First-principles data

crystal  symmetry  lab value  functional  volume [Å³/atom]
MnFeB2  Pmc21  -  r2SCAN  8.3
WZ InP  -  InP (F-43m): volume = 25.41 Å³/atom (diffraction)  HSE06+D3  24.8
ScTi$_3$As$_2$  I4mm, tetragonal  -  r2SCAN  16.9
LiErSn  P63mc  -  r2SCAN  22.5
MgHg3Se4  P-43m  -  r2SCAN+rVV10  28.2
Sr$_4$Ir$_2$O$_9$  P$\bar{3}$m1, trigonal  -  r2SCAN  14.4
HfF$_4$  P4$_2$/m, tetragonal  HfF4 (C2/c): volume = 11.89 Å³/atom (diffraction)  r2SCAN  11.9
LaSc$_4$Ag$_5$  P4/mmm, tetragonal  -  r2SCAN  21.2
SrPt$_3$O$_6$  Cmmm, orthorhombic  -  r2SCAN  12.4
MgTe  F-43m  MgTe (P63mc): volume = 32.42 Å³/atom (diffraction)  r2SCAN  33.8
CaAgZn  Pnma, orthorhombic  -  r2SCAN  21.8
zircon-type LuAsO$_4$  -  volume = 12.53 Å³/atom (diffraction)  r2SCAN  12.6
YHf$_2$N$_3$  P6$_3$/mmc, hexagonal  -  r2SCAN  12.6
Y3GaS6  Cmc21  -  r2SCAN  22.9
Cu$_2$ZnGeSe$_2$S$_2$  C2, monoclinic  -  HSE06  20.4
Pd$_3$AgBi  P2$_1$/m, monoclinic  -  r2SCAN  17.3